DFT results

Within GGA-PBE, CdZnO₂ in R3m (remark: doubtful: the gap is so narrow that the bands may be crossed or inverted) is found to have a calculated minimum direct band gap of 0.066 eV.

Within GGA-PBEsol, PbBiFeTiO₆ in Imm2 (-1.5% (100) biaxial strain) is found to have a hole conductivity effective mass (directional harmonic mean) of 1.843 m_e, a maximum site-projected spin moment of 3.858 μB, a strain energy of 3.790 meV/atom and an average in-plane stress (tensile positive) of -2.816 GPa.

Within DFT-LDA, Sn2Sb2Te5 in P-1 (P-1 order with 50% unlike pairs) (remark: doubtful: it includes the strain energy of another functional's geometry) is found to have a total energy with respect to the Cm-ordered phase of 0.239 meV/atom.

Within GLLB-SC, In₂ClI in Amm2 ((001) biaxial strain, ε_∥ = +3.6%, ε_⊥ = 0) is found to have a hole conductivity effective mass (directional harmonic mean) of 0.386 m_e.

Within HSE06@PBE, 4H-zinc monosulfide is found to have a calculated electronic band gap of 3.35 eV. As measured, it has a band gap of 3.85 eV (4H).

Within GGA-PBE, GaAlSbBi in P3m1 ((0001) biaxial strain, ε_∥ = +1.5%, ε_⊥ = 0) is found to have a mean nearest-neighbor separation of 2.748 Å, a minimum distance from Bi to its nearest neighbors of 2.782 Å and a longest Bi bond length in the first coordination shell of 2.803 Å.

Within GGA-PBEsol, Ge4STeSe2 in Pm is found to have an electron effective mass m* of 0.23 m_e.

Within GGA-PBE, Pt₅InPb in P4/mmm is found to have a bulk modulus B of 151 GPa.

PdPb₂ in I4/mcm was studied in GGA-PBEsol, where its average volume per atom equals 22.9 Å^3/atom. In the lab, it shows a volume of 22.95 Å³/atom (diffraction).

Ag₃Bi₂ in P-3m1 was studied in GGA-PBEsol, where its softest optical mode frequency at q = 0 (negative if unstable) equals 58.89 1/cm.

Within GGA-PBE, ScNb₃ in P2/m (uniaxial [100] strain of -1%) is found to have an average volume per atom of 19.1 Å^3/atom.

γ-trisilicon tetranitride in Fd-3m was studied in HSE06@PBE, where its calculated minimum direct band gap equals 4.790 eV. Experiment gives Si3N4 (Fd-3m) a band gap of 5.05 eV (γ, spinel).

BaPbZrHfO₆ in P4mm (at 5 GPa) was studied in r2SCAN+rVV10 (remark: doubtful), where its electron effective mass m* equals 0.81 m_e.

Ni₄GeSi₃ in R3 (sheared by +1.2% between the [11-20] and [0001] axes) was studied in GGA-PBEsol, where its density of states within about 0.2 eV of the Fermi energy equals 0.345 states/eV per atom, its strain energy equals 0.192 meV/atom and its stress in shear equals 0.431 GPa.

Within PET-OMat-S (machine-learned potential), Cu3Sn2Sb2 in Cm is found to have a softest optical mode frequency at q = 0 (negative if unstable) of 54.27 1/cm.

Within GGA-PBE, MnAl (manganese aluminum) in Pm-3m is found to have a magnetic moment of 0.93 μB per atom.